First-principles data

According to DFT (LDA), Fe in Fm-3m (remark: doubtful) has a volume of 9.6 A^3/atom. Experiment gives it a volume of 11.58 Å³/atom (diffraction).
At the DFT-r2SCAN level, sellaite (magnesium difluoride) (at a pressure of 7.5 GPa) shows a calculated bandgap energy of 8.54 eV. Measurements on MgF2 (P42/mnm) at ambient pressure find a band gap of 12.2 eV.
According to DFT-PBEsol, LiBiPb2O6 in R3 (ε_biax = -1.5% in the (0001) plane, all other strains zero) (remark: doubtful) has an effective mass of electrons of 2.16 m_0.
According to DFT-PBE, TiSi in Cmmm has a volume of 14.6 A^3/atom.
At the rev-vdW-DF2 level, WMo3Se2Te6 in P-6m2 shows a lowest Γ-point phonon frequency excluding acoustic modes (imaginary reported as negative) of 15.63 cm^-1.
According to MACE-MPA-0 (machine-learned potential), Sr2ScNbO6 in I4/m has a lowest Γ-point phonon frequency excluding acoustic modes (imaginary reported as negative) of -63.66 cm^-1.
At the PBEsol+U level, ordered Sn0.5Si0.5O2 in F-43m (remark: doubtful) shows a hole effective mass (harmonic mean over directions) of 2.456 m_0.
According to GW (G0W0 from PBE), Na2SnMoO6 in R-3 has a calculated direct band gap of 3.841 eV.
At the DFT (LDA) level, CaMnAsBi in I4/mmm (ε_biax = +4.5% in the (001) plane, all other strains zero) shows a net spin moment of 0.00 μB/atom.
At the PBE0@PBE level, Y2NBr3 in Ibam (at a pressure of 4.5 GPa) shows a calculated bandgap energy of 4.96 eV.
According to DFT-PBE, Ru2CuAl6 in C2/m (at 2.5 GPa) has a DOS within ~0.2 eV of E_F of 0.217 states/eV per atom.
At the DFT-PBE level, CuCo2Ge2 in Pmma (under biaxial strain of -0.8% in the (100) plane) shows a net spin moment of 0.10 μB/atom.
At the GFN1-xTB (tight binding) level, GeSi3C3Sn in P3m1 (+1% uniaxial strain along [1-100], other dimensions held) shows a DOS within ~0.2 eV of E_F of 0.087 states/eV per atom, a total energy per atom referenced to zero strain of 0.892 meV/atom and a uniaxial tensile stress (negative in compression) of 2.309 GPa.
According to DFT-PBEsol, PdAg7 in Pmm2 has a volume of 16.4 A^3/atom.
At the DFT-PBE level, TaAs in I41md (+1% biaxial strain in the (001) plane) shows a lowest Γ-point phonon frequency excluding acoustic modes (imaginary reported as negative) of 115.0 cm^-1.
At the DFT (LDA) level, ScBa2NbO6 in P4/mmm (ε_biax = +1.6% in the (001) plane, all other strains zero) shows a total energy per atom referenced to zero strain of 8.532 meV/atom and a mean in-plane stress σ_∥ (positive = tensile) of 6.397 GPa.
According to DFT-PBE, an ultrathin sheet of NbTeSe has a DOS within ~0.2 eV of E_F of 1.026 states/eV per atom.
At the DFT-r2SCAN level, ordered Sn0.25Ge0.75 in P63mc (under biaxial strain of +0.5% in the (0001) plane) (remark: without LO-TO splitting) shows a highest optical phonon frequency at Γ of 261 cm^-1.
According to TPSS, HfO2 (hafnium dioxide) in P42/nmc (at a pressure of 2 GPa) has a volume of 10.9 A^3/atom. Experimentally, HfO2 (P21/c) at ambient pressure has a volume of 11.53 Å³/atom (diffraction).
According to DFT-PBEsol, In3GaAs4 in R3m (-0.8% biaxial strain in the (0001) plane) (remark: without LO-TO splitting) has a highest optical phonon frequency at Γ of 248 cm^-1.
At the GFN1-xTB (tight binding) level, Ga2AlAs3 in I-4m2 shows a G_Hill of 28.71 GPa, a Young's modulus (Voigt–Reuss–Hill average) of 74.15 GPa, a Poisson's ratio (Hill) of 0.291, a hardness (Vickers, empirical estimate) of 4.335 GPa, a longitudinal acoustic velocity (polycrystalline average) of 4.573 km/s and a shear sound speed (polycrystalline) of 2.481 km/s.
According to PBE+D3(BJ), KYScTaO6 in P4mm has a formation energy per atom of -3.10 eV per atom.
According to DFT-PBEsol, LiBiO3 (lithium bismuthate) in R-3c (in the unit cell of LiNbO3) has a lowest Γ-point phonon frequency excluding acoustic modes (imaginary reported as negative) of -254.2 cm^-1.
According to DFT-PBE, V4MnGeSi2 in I4/mcm has a formation energy per atom of -0.44 eV per atom.
At the MACE-MPA-0 (machine-learned potential) level, Cd2Hg2ZnTe5 in R3m (under biaxial strain of +1.5% in the (0001) plane) shows a total energy per atom referenced to zero strain of 3.338 meV/atom and a mean in-plane stress σ_∥ (positive = tensile) of 0.989 GPa.
At the DFT-PBEsol level, Sr2HfPbO6 in P4/mmm (remark: doubtful) shows a hole effective mass (harmonic mean over directions) of 0.567 m_0.
According to DFT (LDA), SnNbTe4 in P-6m2 (at a pressure of 4 GPa) has a volume of 25.7 A^3/atom.
At the MACE-MPA-0 (machine-learned potential) level, Li2PdO2 in Immm (uniaxial [010] strain of -0.75%) shows a total energy per atom referenced to zero strain of 0.219 meV/atom and a uniaxial tensile stress (negative in compression) of -0.866 GPa.
At the rSCAN level, CuSnO3 (copper(II) stannate) in C2/m shows a DOS within ~0.2 eV of E_F of 0.303 states/eV per atom, a spin polarization near the Fermi level of -99.96 % and a maximum site-projected spin moment of 0.626 μ_B.
According to DFT-PBE, TiVO4 in C2/c has a volume of 10.4 A^3/atom.
According to mBJ, MnGeO3 (manganese metagermanate) in R3c (at a pressure of 2.5 GPa) (remark: not the ground state) has a maximum site-projected spin moment of 4.538 μ_B. Experimentally, MnGeO3 (orthopyroxene (enstatite type), Pbca) at ambient pressure has an ordered moment of 4.37 μB (for Mn, 1.1 K, first Mn sublattice, neutron diffraction).
At the DFT (LDA) level, ordered HfS0.5Se1.5 in P3m1 (under biaxial strain of -0.5% in the (0001) plane) shows a total energy per atom referenced to zero strain of 0.649 meV/atom and a mean in-plane stress σ_∥ (positive = tensile) of -0.649 GPa.